Simulation summary

CuAg3Hg2Si2S8 (P1), at 1.5 GPa / evGW0@r2SCAN / calculated minimum direct band gap 1.420 eV
Na2InBiI6 (sodium indium bismuth iodide) (#146), +1% equibiaxial strain in (0001) / LDA / calculated minimum direct band gap 1.726 eV
Mg2CdZnTe4 (Cm), -1.5% uniaxial strain along [001], other dimensions held / HLE17 / calculated minimum direct band gap 2.156 eV
Mg2Zn3S5 (magnesium zinc sulfide) (#44), -0.5% uniaxial deformation along [010] / r²SCAN / calculated minimum direct band gap 3.128 eV
ditantalum pentoxide (#12), +2.4% uniaxial deformation along [100] / PBEsol / calculated minimum direct band gap 3.311 eV; vs measured: unstrained Ta2O5 (Amm2): band gap = 4.0 eV (powder, diffuse reflectance)
Si3Bi4 (#215) / SCAN (remark: doubtful: the gap is so narrow that the bands may be crossed or inverted) / calculated minimum direct band gap 0.179 eV
AuAlS2 (gold aluminum sulfide) (#122) / HSE06 / calculated minimum direct band gap 1.934 eV
InGaAs2 (indium gallium arsenide) (#156) / HSE12s / calculated minimum direct band gap 0.538 eV; vs measured: Ga0.5In0.5As (alloy, F-43m): band gap = 0.81 eV
AsS (C2/c) / r²SCAN / calculated minimum direct band gap 2.041 eV
rhombohedral Sb2Te3 (R-3m), +3.38% shear strain between [1-100] and [0001] / HSE06+D3 / calculated minimum direct band gap 0.366 eV / E(ε) − E(0) 2.164 meV per atom / shear stress component 0.578 GPa
BeCd4Se5 (I-4) / r²SCAN / calculated minimum direct band gap 1.478 eV
cadmium(II) selenide (#166), in the unit cell of CdTe / M06-SX / calculated minimum direct band gap 1.645 eV / hole eff. mass (directional harmonic avg.) 1.076 m₀; vs measured: unstrained CdSe (P63mc): band gap = 1.7 eV (bulk), hole mass = 0.6 m_e (density-of-states)